Calculated properties

Sc₂GaAlN₄ [Pm], neutral Sc-on-Al antisite, 32 atoms/cell
functional: r2SCAN
computed width of the largest electronic gap close to EF: 3.044 eV
computed energy gap between occupied and unoccupied states: 3.044 eV

CsC [P31m], neutral C self-interstitial, 36 atoms/cell
functional: HSE06
computed width of the largest electronic gap close to EF: 2.070 eV
computed energy gap between occupied and unoccupied states: 2.070 eV

Zn2PN3 [Cmc21]
functional: DD-r2SCANH+SOC
computed width of the largest electronic gap close to EF: 4.749 eV
computed energy gap between occupied and unoccupied states: 4.749 eV
measured: band gap 4.2 eV (powder, N K-edge X-ray emission and absorption spectroscopy)

monoclinic Ga2S3 [Cc], Be substituting for Ga (site 2 of 2), 1 in 12
functional: HSE06
computed width of the largest electronic gap close to EF: 2.514 eV
computed energy gap between occupied and unoccupied states: 0.000 eV
largest single-site spin moment (m_max): 0.190 μB
measured: undoped Ga2S3 (Cc): band gap 3.2 eV

Pb₂CdS₃ [Immm]
functional: GW (G0W0@HSE06)
computed width of the largest electronic gap close to EF: 1.435 eV
computed energy gap between occupied and unoccupied states: 1.435 eV

stannite Cu2CdSiTe4 [I-42m]
functional: evGW@r2SCAN
computed width of the largest electronic gap close to EF: 0.918 eV
computed energy gap between occupied and unoccupied states: 0.918 eV

epsilon-molybdenum(VI) oxide
functional: rMGGAC
computed width of the largest electronic gap close to EF: 2.417 eV
computed energy gap between occupied and unoccupied states: 2.417 eV
measured: MoO3 (orthorhombic layered, Pnma): band gap 3.0 eV

Th3P4-type zirconium(IV) nitride, Ni-for-Zr substitution, substituted fraction x = 1/12
functional: HSE06
computed width of the largest electronic gap close to EF: 0.330 eV
computed energy gap between occupied and unoccupied states: 0.000 eV
measured: undoped Zr3N4 (cubic (c-Zr3N4), I-43d): band gap 1.6 eV

Cd₃Zn₅Te₈ [Pmm2], neutral Te vacancy (site 5 of 6), 32 atoms/cell
functional: HSE06
computed width of the largest electronic gap close to EF: 1.812 eV
computed energy gap between occupied and unoccupied states: 1.812 eV

In₃Ga₄PAs₆ [P1], neutral Ga-on-In antisite (next to 3 As and 1 P), 28 atoms/cell
functional: HSE06
computed width of the largest electronic gap close to EF: 0.892 eV
computed energy gap between occupied and unoccupied states: 0.892 eV

Be₃CdZn₃S₇ [R3m]
functional: HSE06
computed width of the largest electronic gap close to EF: 2.982 eV
computed energy gap between occupied and unoccupied states: 2.982 eV

Cd₂HgS₃ [P6₃mc], neutral Cd vacancy (site 2 of 2), 36 atoms/cell
functional: PBEsol0
remark: doubtful: a hybrid seldom loses a moment, so this one has probably kept a false state from its start
computed width of the largest electronic gap close to EF: 1.093 eV
computed energy gap between occupied and unoccupied states: 0.000 eV
total spin magnetic moment of the cell: 0.000 μB
largest single-site spin moment (m_max): 0.097 μB

Cs₂RbOCl [Cmcm], N-for-O substitution, substituted fraction x = 1/6
functional: HSE06
computed width of the largest electronic gap close to EF: 1.282 eV
computed energy gap between occupied and unoccupied states: 1.282 eV
total spin magnetic moment of the cell: 1 μB
largest single-site spin moment (m_max): 0.904 μB

ZrTiFe2Ir2Al2 [P-4m2]
functional: HSE06
computed width of the largest electronic gap close to EF: 1.624 eV
computed energy gap between occupied and unoccupied states: 1.624 eV

stannite copper zinc germanium selenide [I-42m], Re-for-Ge substitution, substituted fraction x = 1/4
functional: HSE06
computed width of the largest electronic gap close to EF: 0.602 eV
computed energy gap between occupied and unoccupied states: 0.602 eV
total spin magnetic moment of the cell: 1 μB
largest single-site spin moment (m_max): 0.593 μB
measured: undoped Cu2ZnGeSe4 (tetragonal): band gap 1.63 eV

Mg₂PdO₄ [Cmmm], S-for-O substitution (4-fold site), 12.5% S doping
functional: WC
computed width of the largest electronic gap close to EF: 1.127 eV
computed energy gap between occupied and unoccupied states: 1.127 eV